Simulation summary

Calculations on alpha-WSi₂ ((100) biaxial strain, ε = -0.5%) with revPBE yield a theoretical bandgap of 0.00 eV. Measurements on WSi2 (hexagonal, P6222) find a band gap of 0.4 eV (film, resistivity vs temperature). Calculations on ZrTi₂N₃ (space group I4/mmm) ((001) plane strained biaxially by +2%, remaining dimensions unchanged) with DFT (r2SCAN) yield a theoretical bandgap of 0.00 eV. With DFT (PBE), we obtain for ordered Ga₀.₂Al₀.₈P₀.₂As₀.₈ (space group R3m) ((0001) biaxial strain, ε = -2%) a theoretical bandgap of 1.15 eV. With GLLB-SC, we obtain for Mg5Zn3Se6Te2 (space group P1) (P1 order with 58% unlike pairs) a theoretical bandgap of 3.16 eV. With DFT (PBEsol), we obtain for fluorite MgF₂ a theoretical bandgap of 6.23 eV. As measured, MgF2 (P42/mnm) has a band gap of 12.4 eV (reflectance). With DFT (PBEsol), we obtain for CaLu₂ZrCu₄ (space group R3̄m) (uniaxial strain ∥ [0001]: -0.75%) a theoretical bandgap of 0.00 eV. Calculations on SiO₂ (space group Pna2₁) ((001) biaxial strain, ε = -1.5%) with DFT (PBE) yield a theoretical bandgap of 5.70 eV. When unstrained SiO2 (quartz, P3121) is measured, the band gap is 9.0 eV (approximate). With PBE0@PBE, we obtain for Cs3LuBr6 (space group Fm-3m) (at 0.5 GPa) a theoretical bandgap of 6.04 eV. Calculations on GaTe (space group P6₃mc) with HSE06@PBE yield a theoretical bandgap of 0.55 eV. As measured, GaTe (layered, C2/m) has a band gap of 1.66 eV (300 K). With DFT (PBE), we obtain for a 2D form of CaH₂O₂ (+0.75% in-plane biaxial strain) a theoretical bandgap of 3.68 eV. With HSE06@PBE, we obtain for ordered Al₁.₅Ga₀.₅O₃ (space group R3) a theoretical bandgap of 6.32 eV. As measured, Al1.5Ga0.5O3 (alloy, R-3c) has a band gap of 7.88 eV (film, XPS energy-loss onset). With DFT (LDA), we obtain for WNBr (space group P6̄m2) a theoretical bandgap of 0.00 eV. Calculations on HfFe₆Si₆ (space group P6/mmm) with DFT (r2SCAN) (remark: not the ground state) yield a theoretical bandgap of 0.00 eV. With DFT (PBEsol), we obtain for Ru₃PtPdNi (space group Pmm2) ((001) biaxial strain, ε = +2%) a theoretical bandgap of 0.00 eV. With DFT (LDA), we obtain for Pb₁₃Si₃ (space group P3m1) a theoretical bandgap of 0.00 eV. Calculations on NiRh₂ (space group Immm) with DFT (PBEsol) yield a theoretical bandgap of 0.00 eV. Calculations on ordered Sn₀.₇₅Ge₀.₂₅O (space group Cm) with rev-vdW-DF2 yield a theoretical bandgap of 1.37 eV. Calculations on HgZn3S3Te (space group Cm) with PBE+D3 (remark: doubtful: so small a gap may close between the k-points) yield a theoretical bandgap of 0.08 eV. Calculations on ordered InSb₀.₂₅As₀.₇₅ (space group P3m1) with DFT (PBE) yield a theoretical bandgap of 0.00 eV. With vdW-DF-cx, we obtain for ordered LiTa₀.₅Nb₀.₅O₃ (space group R3) a theoretical bandgap of 3.41 eV. With WC, we obtain for Pb₃PSb (space group P2) (Pmm2-type ordering) a theoretical bandgap of 0.00 eV. With LDA+SOC, we obtain for ordered Nb₀.₅Ta₀.₅C (space group P4/mmm) a theoretical bandgap of 0.00 eV. Calculations on PbSi3C2Ge2 (space group P3m1) with DFT (r2SCAN) yield a theoretical bandgap of 0.00 eV. With DFT (PBEsol), we obtain for ordered Sn₀.₅Si₁.₅GeC (space group Pmm2) ((100) biaxial strain, ε = +1.2%) a theoretical bandgap of 0.00 eV. Calculations on Nb₂Cr₂CN (space group P4mm) ((001) biaxial strain, ε = -0.75%) with DFT (LDA) yield a theoretical bandgap of 0.00 eV. Calculations on PbCl2 (space group P42/mnm) with PBE0@PBE yield a theoretical bandgap of 4.57 eV. Experiment gives PbCl2 (Pnma) a band gap of 4.86 eV (probably a direct gap, at an unstated temperature, from optical spectra, on microcrystals embedded in NaCl). With HSE03, we obtain for a 2D form of WS₂ a theoretical bandgap of 2.29 eV. With GW (G0W0@PBE), we obtain for ordered Al₀.₇₅In₀.₂₅As (space group P4̄3m) (+1% [110] uniaxial strain, lateral dimensions fixed) a theoretical bandgap of 1.76 eV. Calculations on Ga₂AlSb₃ (space group C222₁) with HSE06@PBE yield a theoretical bandgap of 1.07 eV. With PBE0, we obtain for cubic SrTiO3 (space group Pm-3m) a theoretical bandgap of 4.07 eV. As measured, SrTiO3 (Pm-3m) has a band gap of 3.3 eV (perovskite). With PBE0, we obtain for In2Ga3As5 (space group I-4m2) a theoretical bandgap of 1.43 eV. In experiments on Ga0.6In0.4As (alloy, F-43m), the band gap is 0.9 eV (polycrystal, direct, n-type, extrapolated to 0 K, optical absorption). Calculations on PbSi₅N₈ (space group R3̄m) ((0001) plane strained biaxially by +4.5%, remaining dimensions unchanged) with DFT (PBE) yield a theoretical bandgap of 0.65 eV.